First-principles data

GGA-PBEsol predicts that a (11-20)-oriented surface of trigonal LaYO3 (P3m1) (d_slab = 7.6 Å) has a CBM depth below vacuum of 1.29 eV.

GGA-PBE gives the (110) surface of BTaO4 (I41/amd) (6.6 Å film) a CBM depth below vacuum of 4.69 eV.

WC predicts that a (11-20)-oriented surface of CuPt-ordered In2AsSb (d_slab = 8.9 Å) has a CBM depth below vacuum of 3.90 eV.

HSEsol gives the (11-20) surface of CuYOS (R3m) (9.5 Å film) a CBM depth below vacuum of 2.18 eV.

rSCAN gives a (001)-oriented surface of orthorhombic MgHf2O5 (Cmcm) (d_slab = 10.4 Å) a CBM depth below vacuum of 1.58 eV.

HSE06@PBE gives a (110)-oriented surface of thortveitite-type In2Si2O7 (d_slab = 15.4 Å) a CBM depth below vacuum of 4.23 eV.

r2SCAN+D3(BJ) predicts that a (010)-oriented surface of orthorhombic Nb2O5 (Pmmn) (d_slab = 12.9 Å) has a CBM depth below vacuum of 4.34 eV. As measured, Nb2O5 (phase not stated) has an electron affinity of 4.25 eV (from conduction band minimum versus vacuum).

GGA-PBE predicts that an atomically thin sheet of Sn3S2Se4 has a CBM depth below vacuum of 5.24 eV.

revTPSS predicts that a (010)-oriented surface of orthorhombic In3AsSb2 (Imm2) (d_slab = 6.8 Å) has a CBM depth below vacuum of 4.45 eV.

PBEsol+D3(BJ) gives the (11-20) surface of InAl2NP2 (P3m1) (7.5 Å film) a CBM depth below vacuum of 4.19 eV.

r2SCAN+D4 predicts that a (11-20)-oriented surface of rhombohedral HgMgSeTe (R3m) (d_slab = 13.5 Å) has a CBM depth below vacuum of 4.18 eV.

PW91 predicts that a (001)-oriented surface of stishovite (SiO2) (d_slab = 4.0 Å) has a CBM depth below vacuum of 5.15 eV. Experiment gives SiO2 (amorphous) an electron affinity of 0.9 eV (298 K).

PBE+D3(BJ) gives a (11-20)-oriented surface of trigonal InBP2 (P3m1) (d_slab = 3.7 Å) a CBM depth below vacuum of 4.35 eV.

HSE06@PBE gives a (110)-oriented surface of zinc blende InP (d_slab = 12.6 Å) a CBM depth below vacuum of 3.98 eV. Measurements on it find an electron affinity of 4.4 eV ((110) face, derived from the photoelectric threshold).

GGA-PBEsol gives an atomically thin sheet of PbSiCTe (remark: doubtful) a CBM depth below vacuum of 3.78 eV.

HSE06@PBE gives the (11-20) surface of A-type Y2O3 (P-3m1) (11.0 Å film) a CBM depth below vacuum of 1.31 eV. In the lab, Y2O3 (Ia-3) shows an electron affinity of 1.84 eV.